Q: What does PBEsol give for Nb6PtAu in Pm-3?
A: The bulk modulus is 216 GPa.

Task: estimate the PBEsol result for Lu substituting for Sc in ScSn3 in P63/mmc (16.7% Lu).
Answer: density of states within about 0.4 eV of the Fermi level 0.565 states/eV per atom

Q: What does PW91 give for YbMg2SbBi in P3m1 (remark: doubtful: it includes the strain energy of another functional's geometry)?
A: The energy of formation is -0.59 eV/atom.

Task: estimate the r2SCAN+rVV10 result for PdAl2 in Fm-3m.
Answer: volume 17.0 Å³/atom

Q: What does PBE give for the point defect P_C in ordered Ta0.5Nb0.5C in P-6m2 (dopant: P, 5.56%)?
A: The lattice constant a is 3.136 Å, the lattice constant c is 5.402 Å, the mean distance from the doped site to its 6 nearest neighbours is 2.402 Å and the change in volume per atom is 2.452 %.

Q: What does r2SCAN+D3(BJ) give for the neutral point defect Vac_Ga in hexagonal GaP (biaxial ε_∥ = -1.5% on (0001), 36 atoms/cell)?
A: The net spin moment of the cell is 1.074 μB and the largest spin moment on one atom is 0.119 μB.

Q: What does PBEsol give for the (111) surface of C in Fd-3m (10.3 Å film, hydrogen-capped)?
A: The distance between the film's outermost nuclei other than H is 8.680 Å and the shortest distance between two atoms other than H is 1.530 Å.

Task: estimate the PET-MAD-S 1.6 (machine-learned potential) result for Mo substituting for Zr in Hf3ZrN4 in P4/mmm (1 in 4).
Answer: substitution energy 3.23 eV

Task: estimate the r2SCAN result for ordered ZnSe0.5Te0.5 (11-20) in R3m (d_slab = 8.3 Å).
Answer: ionization energy 5.69 eV

As measured, Au (Fm-3m) has a volume of 16.96 Å³/atom (diffraction).
Task: estimate the r2SCAN result for 4H-Au in P63/mmc.
Answer: volume 17.6 Å³/atom

Q: What does PBEsol give for Cs2PbGeI2Br4 in I4/mmm?
A: The highest zone-centre vibration of the computed cell is 157.4 cm⁻¹.

Q: What does PBEsol give for Mn2Sb (100) in P4/nmm (d_slab = 9.7 Å) (remark: not the ground state)?
A: The theoretical band gap is 0.00 eV.

Task: estimate the HSE06 result for ordered HfS1.5Se0.5 in Cm.
Answer: theoretical smallest direct gap 1.452 eV

As measured, TiC (Fm-3m) has a work function of 3.35 eV (thermionic emission).
Task: estimate the LDA result for TiC (10-10) in P63/mmc (d_slab = 12.4 Å).
Answer: work function 4.02 eV

Q: What does PBEsol+D3 give for a two-dimensional (2D) nanosheet of As4P3Br3 in Cm (2 ML)?
A: The theoretical smallest direct gap is 0.633 eV.

Task: estimate the PBE result for a two-dimensional (2D) nanosheet of La2O2Bi2SeS3 (remark: doubtful).
Answer: ionization energy 5.37 eV

Q: What does PBEsol give for a two-dimensional (2D) nanosheet of BiCl3?
A: The electron affinity is 4.32 eV.

Task: estimate the PBEsol result for Cr2VO4 in Fd-3m.
Answer: net moment 1.25 μB/atom

Task: estimate the r2SCAN result for the point defect P_S in shandite-type Rh3Pb2S2 (sublattice concentration 1/8).
Answer: density of states within about 0.4 eV of the Fermi level 0.447 states/eV per atom

Q: What does HSEsol give for a two-dimensional (2D) nanosheet of MoTe2?
A: The electron affinity is 3.58 eV.

Task: estimate the PBEsol result for ordered Ta0.5Nb0.5Se4 (110) in P422 (d_slab = 16.7 Å).
Answer: mean distance to the nearest neighbour 2.503 Å, distance between the film's outermost nuclei 16.26 Å and shortest distance between two atoms 2.345 Å

Q: What does PBEsol give for the (10-10) surface of Nb2C in P-3m1 (8.1 Å film) (remark: doubtful: it includes the strain energy of another functional's geometry)?
A: The surface energy is 3.35 J/m2.

Q: What does HSE06@PBE give for a two-dimensional (2D) nanosheet of Ge2Sb4Se3Te5 in Cm (1 monolayer)?
A: The theoretical smallest direct gap is 1.135 eV.

Q: What does PBEsol give for the (010) surface of Pt2GeSi in Pmc21 (18.1 Å film)?
A: The surface energy is 1.96 J/m2.

Q: What does PET-OMat-S (machine-learned potential) give for PbSn4Se5 in I4/mmm (remark: without LO-TO splitting)?
A: The top optical phonon is 140 cm-1.

Q: What does LDA give for 6H-ZnS (10-10) in P63mc (d_slab = 4.4 Å) (remark: doubtful: it includes the strain energy of another functional's geometry)?
A: The surface energy is 1.07 J/m2.

Q: What does PET-OMat-S (machine-learned potential) give for Zr3NbTi4Si8 in Pmm2?
A: The energy of formation is -0.50 eV/atom.

Q: What does PBE give for the point defect Co_Ru in LaRu2Al2B in P4/mmm (sublattice concentration 1/8)?
A: The density of states within about 0.4 eV of the Fermi level is 0.442 states/eV per atom.

Task: estimate the PET-OMat-S (machine-learned potential) result for a neutral N vacancy in willemite-II Si3N4 in I-43d (28-atom cell, N-rich).
Answer: defect formation energy 4.53 eV

Task: estimate the PBE+D3(BJ) result for SiGeS2Se2 in P21/m.
Answer: volume 20.2 Å³/atom

Task: estimate the LDA result for LiAuSn2 in P-3m1.
Answer: volume 21.1 Å³/atom

Q: What does PBEsol give for a sheet of ZrNCl in R-3m (1 layer)?
A: The ionization energy is 6.70 eV.